Computed values

GGA-PBE gives La2Be2O5 (BEL) [C2/c] a volume of 15.4 Å³/atom. GGA-PBE gives SiBCP [P3m1] a volume of 11.2 Å³/atom. HSE gives defect chalcopyrite CdAl2Te4 [I-4] a calculated least direct gap of 2.58 eV. r²SCAN predicts that GdScS3 [Pnma] has a volume of 21.6 Å³/atom. In the lab, GdScS3 (Pnma) shows a volume of 21.24 Å³/atom (diffraction). r²SCANh gives Li3AsSe4 [I-42m] a formation energy of -0.86 eV/atom. r²SCAN gives chalcopyrite BeGeAs2 a formation energy of -0.24 eV/atom. r²SCAN predicts that Y4Rh7Ge6 [Im-3m] has a magnetic moment of 0.00 μB/atom. r²SCAN+rVV10 predicts that Au2SiTe [P-4m2] has a density of 8.87 g/cm³, a cohesive energy of 3.71 eV/atom and a states at Fermi level of 0.147 per eV per atom. r²SCAN+rVV10 predicts that OsTa3Se2 [P4mm] has a density of 13.34 g/cm³, an energy above competing phases of 226 meV/atom, a cohesive energy of 6.93 eV/atom and a states at Fermi level of 0.49 per eV per atom. GGA-PBE predicts that HfCo3B2 [R-3m] has a formation energy of -0.59 eV/atom. r²SCAN+rVV10 predicts that CsTaBr2Cl4 [C2/c] has a formation energy of -1.74 eV/atom. r²SCAN predicts that BaPdP [P63/mmc] has a formation energy of -1.07 eV/atom. r²SCAN+U predicts that LiMnO2 (lithium manganese dioxide) [I41/a] has a density of 4.24 g/cm³ and an energy above competing phases of 37 meV/atom. In experiments on LiMnO2 (orthorhombic, Pmmn), the density is 4.2 g/cm³. HSE predicts that La2ZnO4 [Cmce] has a calculated band gap of 3.29 eV. HSE gives Sr2LuTaO6 [R-3] a volume of 13.8 Å³/atom. r²SCAN gives Mn2NiPtSb2 [Amm2] a volume of 17.3 Å³/atom.